Computed values

optB88-vdW run on Mn2FeSn (space group F-43m) finished: magnetization M = 1.81 μ_B/atom; vs experiment: Mn2FeSn (alloy, P63/mmc): saturation moment per atom 1.045 μB (5 K, neutron powder diffraction)
PBEsol run on Hg3ZnSeTe3 (space group Cm) finished: K0 = 45 GPa
r²SCAN run on LiNbO3-type magnesium titanate (space group R3c), uniaxially strained by -1.5% along [0001] finished: ⟨ε⊥⟩ = 0.334 %
r2SCAN+D3(BJ) run on AlPSiS (space group P3m1) finished: softest optical mode frequency at q = 0 (negative if unstable) = 98.71 cm-1
MS0 run on ScFe (space group Pm-3m) finished: DOS within ~0.4 eV of EF = 1.504 states/eV per atom, maximum atom-resolved spin moment = 0.000 Bohr magnetons
r²SCAN run on silica (SiO2) (space group C2), uniaxially strained by +0.75% along [100] finished: softest optical mode frequency at q = 0 (negative if unstable) = 51.19 cm-1, mean high-frequency relative permittivity = 1.975, n_avg (long-wavelength limit, mean over directions) = 1.405; vs experiment: unstrained SiO2 (phase not stated): electronic permittivity 2.3 (from n squared); unstrained SiO2 (quartz, P3121): refractive index 1.544 (optical frequencies)
MACE-MPA-0 (machine-learned potential) run on CaLaRu2Sn2 (space group P4mm), under biaxial strain of +1.5% in the (001) plane finished: atomic volume = 25.4 Å³ per atom
PBEsol run on MoNbCN (space group P21/m) finished: softest optical mode frequency at q = 0 (negative if unstable) = 124.5 cm-1